Within PBEsol, SnSi2Ge3 (space group Cm) (Cm order) (remark: doubtful: the gap is so narrow that the bands may be crossed or inverted) is found to have a theoretical electronic band gap of 0.09 eV.
W$_{2}$CO (space group Cc, #9) (under 4 GPa) was studied in PBE, where its unit cell dimension a equals 5.733 Å, its lattice parameter b equals 10.00 Å, its lattice parameter c equals 5.898 Å, its D$_{calc}$ equals 15.54 g/cm^3, its average nearest-neighbor distance ⟨d$_{NN}$⟩ equals 2.161 Å and its shortest O–neighbor distance in the first coordination shell equals 2.167 Å.
Fe$_{5}$B$_{2}$Si (space group I4/mcm, #140) (under biaxial strain of -2.4% in the (001) plane) was studied in AM05, where its electronic DOS in a window of about ±0.4 eV centered on the Fermi energy equals 0.853 states/eV per atom, its spin polarization near the Fermi level equals -41.36 % and its maximum local spin moment equals 1.906 μ_B.
Within PBE, Al$_{2}$B$_{2}$N$_{3}$P (space group Pmm2, #25) (remark: doubtful) is found to have a hole effective mass (harmonic mean over directions) of 0.709 m₀.
CoFeMn$_{2}$ (space group Pmmm, #47) (under biaxial strain of +1.5% in the (001) plane) was studied in MEAM (force field) (remark: doubtful: it relaxed to a cell whose proportions differ from the given one's by over 8%), where its strain energy E$_{s}$ equals 4.748 meV per atom and its average in-plane stress (σ$_{xx}$ + σ$_{yy}$)/2 (tensile > 0) equals 4.159 GPa.
Li5Bi (space group R32) was studied in PBE, where its cell volume per atom equals 19.8 Å³/atom.
Al2InGaO6 (space group P-6m2, #187) was studied in MACE-MPA-0 (machine-learned potential), where its lowest zone-centre optic mode frequency (negative when imaginary) equals -207.7 cm^-1.
layered perovskite Sr2MoO4 (space group I4/mmm) (-1.5% biaxial strain in the (001) plane) was studied in PBEsol, where its unit cell dimension a equals 3.821 Å, its lattice parameter c equals 12.97 Å, its D$_{calc}$ equals 5.878 g/cm^3, its average nearest-neighbor distance ⟨d$_{NN}$⟩ equals 2.116 Å, its shortest Mo–neighbor distance in the first coordination shell equals 1.910 Å and its distance from molybdenum to the furthest atom in its first coordination sphere equals 2.117 Å. In experiments on unstrained Sr2MoO4 (K2MgF4 type, I4/mmm), a = 3.92, c = 12.84 Å.
Within PBEsol, W$_{3}$Ge$_{2}$Si$_{4}$ (space group C2/m, #12) is found to have a unit cell dimension a of 12.13 Å, a lattice parameter b of 4.579 Å, a lattice parameter c of 4.579 Å, a D$_{calc}$ of 10.76 g/cm^3, an average nearest-neighbor distance ⟨d$_{NN}$⟩ of 2.599 Å and a lattice angle β of the conventional cell of 100.9 °.
Within PET-OMat-S (machine-learned potential), B2 FeTi is found to have a cell volume per atom of 12.9 Å³/atom. In experiments on it, the volume is 13.18 Å³/atom (diffraction).
BaSe$_{2}$ (barium diselenide) (space group I4/mmm, #139) was studied in PBE+D3, where its hole effective mass (harmonic mean over directions) equals 0.749 m₀.
Within PET-MAD-S 1.6 (machine-learned potential), Sc$_{2}$YP$_{3}$ (space group P4/mmm, #123) is found to have a G$_{H}$ of 68.78 GPa, a VRH Young's modulus of 164.9 GPa, an elastic tensor component C$_{11}$ of 176.4 GPa, an elastic tensor component C$_{12}$ of 67.90 GPa, an elastic tensor component C$_{13}$ of 28.40 GPa and an elastic tensor component C$_{33}$ of 218.6 GPa.